{"compound": "YRh4Si6", "space_group": "I-42m", "method": "PET-OMat-S (machine-learned potential)", "mean atomic volume [Å³/atom]": 16.4}
{"compound": "HfNbCoSi2", "space_group": "C2/m", "method": "PBEsol", "mean atomic volume [Å³/atom]": 14.5}
{"compound": "Mo2Ag2CoAl3", "space_group": "P4mm", "method": "EAM (force field)", "mean atomic volume [Å³/atom]": 16.3}
{"compound": "CsCoC4O4", "space_group": "I-4", "system": "biaxial ε_∥ = -0.5%, (001) plane", "method": "PBEsol", "mean atomic volume [Å³/atom]": 18.7}
{"compound": "PbTiO3", "space_group": "R-3c", "method": "SevenNet-l3i5 (machine-learned potential)", "mean atomic volume [Å³/atom]": 12.5, "measured": "PbTiO3 (P4mm): volume = 12.66 Å³/atom (90 K, diffraction)"}
{"compound": "ordered In0.125Ga0.375Al0.5N", "space_group": "P3m1", "method": "PBEsol", "mean atomic volume [Å³/atom]": 11.4}
{"compound": "K3SbO4", "space_group": "P-43n", "method": "PET-OMat-S (machine-learned potential)", "mean atomic volume [Å³/atom]": 21.5}
{"compound": "Na2MnSnO4", "space_group": "P2/m", "system": "spins alternating (001) planes", "method": "r2SCAN", "mean atomic volume [Å³/atom]": 11.8}
{"compound": "Hf2AuNiCu2In2", "space_group": "P-4m2", "method": "r2SCAN+rVV10", "mean atomic volume [Å³/atom]": 16.4}
{"compound": "CuInF4", "space_group": "P-43m", "system": "4 GPa", "method": "rev-vdW-DF2", "mean atomic volume [Å³/atom]": 16.0}
{"compound": "Sc3InO", "space_group": "Pm-3m", "method": "SevenNet-0 (machine-learned potential)", "mean atomic volume [Å³/atom]": 17.6}
{"compound": "Mn2Fe3Sn3", "space_group": "Pmmm", "method": "MACE-MPA-0 (machine-learned potential)", "mean atomic volume [Å³/atom]": 15.7}